First-principles data

O6 Sc1 Ta1 Zr1 (P3̄1c), keeping the ScTiTaO₆ lattice by DFT-r2SCAN → bulk modulus B 239 GPa
S2 Se4 Ti2 W1 (P3m1), (0001)-plane biaxial strain: -1% by GFN1-xTB (tight binding) (remark: doubtful: it relaxed to a cell whose proportions differ from the given one's by over 8%) → total energy per atom referenced to zero strain 1.513 meV/atom, mean in-plane stress σ∥ (positive = tensile) -1.057 GPa
Fe6AlSnC2 (Fm-3m) by DFT-HSE06 → net spin moment 1.29 μ_B/atom
ilmenite ZnSnO₃ by DFT-r2SCAN (remark: doubtful) → hole effective mass mh* harmonically averaged over directions 2.652 mₑ
Cu1 O3 Y1 (R3̄c) by DFT-PBEsol → formation energy from the elements -2.09 eV/atom
Ag1 Ga2 Na1 S4 (I4̄2m) by MACE-MPA-0 (machine-learned potential) → bulk modulus B 51 GPa
Na1 S1 Sc1 Se1 (R3m) by DFT-HSE06 → calculated E_gap 2.29 eV
zeta phase FeZn₁₃ by MACE-MPA-0 (machine-learned potential) → atomic volume 14.5 Å3/atom; vs measured: volume 14.66 Å³/atom (293 K, diffraction)
Mo1 O8 Ti2 Zr1 (P422), at 4.5 GPa by PBEsol+DMFT → calculated E_gap 0.83 eV
Ge2 S3 Sn4 Te3 (P2/m), at 4.5 GPa by vdW-DF3-opt2 → atomic volume 24.9 Å3/atom
Mn6CN2 (P-31m) by DFT-PBEsol → elastic constant C44 133.0 GPa, ν_VRH 0.308, longitudinal wave velocity of the polycrystalline aggregate 7.352 km s⁻¹, polycrystalline transverse sound velocity 3.874 km s⁻¹, Debye temperature (elastic) 612.8 K
S6 Ti1 Zr2 (P3̄1m), P3̄1m configuration, 33% heteroatomic pairs by PBE0-1/3 → calculated E_gap 2.51 eV